Task: estimate the DFT (PBE) result for Zr3TiN4 (Pmmm) (+1.6% biaxial strain in the (010) plane).
Answer: V/N 11.9 Å³/atom

Task: estimate the DFT (PBE) result for monoclinic IrCoSi₂ (P2₁) (uniaxially strained by -1.2% along [001]).
Answer: V/N 12.3 Å³/atom

Q: What does rev-vdW-DF2 give for tetragonal InGa₂P₃ (I-4m2)?
A: The V/N is 22.6 Å³/atom.

Task: estimate the DFT (PBE) result for orthorhombic ReB₄ (rhenium tetraboride) (Immm) (under biaxial strain of +2.25% in the (010) plane).
Answer: V/N 8.7 Å³/atom

Q: What does GFN1-xTB (tight binding) give for monoclinic CoNi₃Si₈ (C2/m) (uniaxially strained by -1% along [010])?
A: The V/N is 14.5 Å³/atom.

Q: What does SevenNet-0+D3(BJ) (machine-learned potential) give for orthorhombic BaMgS₂O₇ (Ama2)?
A: The V/N is 12.6 Å³/atom.

Task: estimate the PBE+D3(BJ) result for triclinic SbI₃Cl₈ (P-1).
Answer: V/N 31.9 Å³/atom
Measurements on it find a volume of 31.29 Å³/atom (diffraction).

Q: What does PBE+D3(BJ) give for TaReSe3Te (P3m1) (at 6 GPa)?
A: The V/N is 19.5 Å³/atom.

Q: What does r2SCAN meta-GGA give for zinc-blende Sn₀.₅Ge₀.₅ (P = 4.5 GPa)?
A: The V/N is 26.8 Å³/atom.

Q: What does AM05 give for tellurium-I?
A: The V/N is 32.2 Å³/atom.
Experiment gives Te (P3121) a volume of 33.77 Å³/atom (diffraction).

Task: estimate the MACE-MPA-0 (machine-learned potential) result for orthorhombic HfZr₂Se₆ (Immm).
Answer: V/N 23.2 Å³/atom

Task: estimate the DFT (PBE) result for tetragonal YTaO₄ (yttrium tantalate) (P-4m2).
Answer: V/N 11.6 Å³/atom
As measured, YTaO4 (P2/c) has a volume of 12.25 Å³/atom (diffraction).

Task: estimate the r2SCAN meta-GGA result for Ta2W2Ge3Si5 (Pm) (+3.6% uniaxial strain along [001]).
Answer: V/N 14.9 Å³/atom

Task: estimate the PET-OMat-S (machine-learned potential) result for monoclinic Ta₂NbMoP₄ (Pm).
Answer: V/N 15.9 Å³/atom

Q: What does GFN1-xTB (tight binding) give for monoclinic ordered Ge₀.₅Si₂.₅N₄ (Pm) (under biaxial strain of -2.25% in the (100) plane)?
A: The V/N is 11.3 Å³/atom.

Task: estimate the DFT (PBEsol) result for hexagonal MnMoP₂ (P-6m2) (P = 3 GPa).
Answer: V/N 12.9 Å³/atom

Q: What does DFT (PBE) give for rhombohedral LiVO₂ (R3m) (remark: doubtful)?
A: The V/N is 8.7 Å³/atom.

Task: estimate the DFT (PBE) result for trigonal ordered Ta₀.₅Nb₀.₅P (P3m1).
Answer: V/N 19.6 Å³/atom

Task: estimate the PET-OMat-S (machine-learned potential) result for Pt3Cd3In2 (Pmm2).
Answer: V/N 19.0 Å³/atom

Task: estimate the AM05 result for MgTe (F-43m).
Answer: V/N 33.8 Å³/atom
In the lab, MgTe (P63mc) shows a volume of 32.42 Å³/atom (diffraction).

Task: estimate the revPBE+D3(BJ) result for trigonal InGa₃Al₂As₆ (P3m1).
Answer: V/N 23.4 Å³/atom

Q: What does DFT (PBE) give for tetragonal ZrOS (P4/nmm) (+1.5% biaxial strain in the (001) plane)?
A: The V/N is 14.2 Å³/atom.
Experimentally, unstrained ZrOS (P213) has a volume of 15.40 Å³/atom (diffraction).

Q: What does DFT (PBE) give for rhombohedral Ag₂PtO₂ (R-3m) (remark: doubtful)?
A: The V/N is 16.0 Å³/atom.

Task: estimate the rev-vdW-DF2 result for trigonal Ga₃Al₃N₄Sb₂ (P3m1) (P = 2 GPa).
Answer: V/N 15.2 Å³/atom